Task: estimate the AM05 result for LaCuO₂ (P6₃/mmc).
Answer: calculated band gap 2.4 eV

Q: What does HSE give for Ru₆Cd₅P (Immm) (pressurized to 20 GPa)?
A: The calculated band gap is 0.0 eV.

Task: estimate the HISS result for ScGe₂ (Cmcm) (-2.4% biaxial strain parallel to (001)).
Answer: calculated band gap 0.0 eV
In experiments on unstrained ScGe2 (Cmcm), the band gap is 0 eV (a metal, no gap).

Task: estimate the HSE result for ZnO (R3m) (on the lattice of MgO).
Answer: calculated band gap 2.5 eV
In experiments on unstrained ZnO (phase not stated), the band gap is 3.37 eV (direct, bulk, approximate).

Q: What does HSE give for CdSnCl₆ (R3̄)?
A: The calculated band gap is 3.3 eV.

Q: What does HSE06+D3 give for C₆H₃Br₃ (C2/c)?
A: The calculated band gap is 4.4 eV.

Task: estimate the RS-DDH result for NaLuAg₂Cl₆ (R3) (pressurized to 6 GPa).
Answer: calculated band gap 5.1 eV

Task: estimate the AM05 result for ordered Ba₂Sn₀.₇₅Ge₀.₂₅P₂ (P1) (-2.4% biaxial strain parallel to (001)).
Answer: calculated band gap 0.4 eV

Q: What does HSE06+D3 give for C₄H₆N₆O₃ (C2/c)?
A: The calculated band gap is 3.4 eV.

Q: What does OFR2 give for V₅Nb₃ (P4/mmm) (in the V₅Mo₃ lattice)?
A: The calculated band gap is 0.0 eV.

Task: estimate the HSE result for HgAsP (C2) (-3.6% strain along [010], no Poisson relaxation).
Answer: calculated band gap 0.0 eV

Q: What does HISS give for W2MoCo3 (Pmm2) (-1.2% biaxial strain in the (010) plane)?
A: The calculated band gap is 0.0 eV.

Q: What does HSE12s give for TaSiP (P4/nmm)?
A: The calculated band gap is 0.0 eV.

Q: What does WC give for rocksalt LuBi (Fm3̄m) (under uniaxial strain of -1.5% in the [001] direction)?
A: The calculated band gap is 0.0 eV.
Experimentally, unstrained LuBi (Fm-3m) has a band gap of 0 eV (metallic, no gap).

Q: What does optB88-vdW give for HfIrIn₅ (P4/mmm)?
A: The calculated band gap is 0.0 eV.

Q: What does r²SCANh give for LaNa₂BiS₄ (P1̄) (under uniaxial strain of -3% in the [001] direction)?
A: The calculated band gap is 3.2 eV.